Calculated properties

At the PBE level, CuInTe2 [P4/mmm] shows a volume of 26 Å³/atom. In experiments on CuInTe2 (I-42d), the volume is 29.33 Å³/atom (diffraction). According to PET-OMAD-S (machine-learned potential), δ-molybdenum mononitride [P63mc] has a volume of 10 Å³/atom. When it is measured, the volume is 10.01 Å³/atom (diffraction). At the PET-OMat-S (machine-learned potential) level, Sc5In2N7 [C2/m] (-2.25% biaxial strain in the (001) plane) shows a volume of 12 Å³/atom. According to PBEsol, Hf2MgO6Zn [R3] (-1.6% biaxial strain in the (0001) plane) has a volume of 11 Å³/atom. According to SevenNet-0 (machine-learned potential), colquiriite-type LiSAF has a volume of 13 Å³/atom. According to PBEsol, Al2GaInN4 [Cm] has a volume of 12 Å³/atom. At the PET-OMAD-S (machine-learned potential) level, In6PN5 [P31m] shows a volume of 17 Å³/atom. At the GFN1-xTB (tight binding) level, MgTi2O4 [Fd-3m] (at 5 GPa) shows a volume of 9 Å³/atom.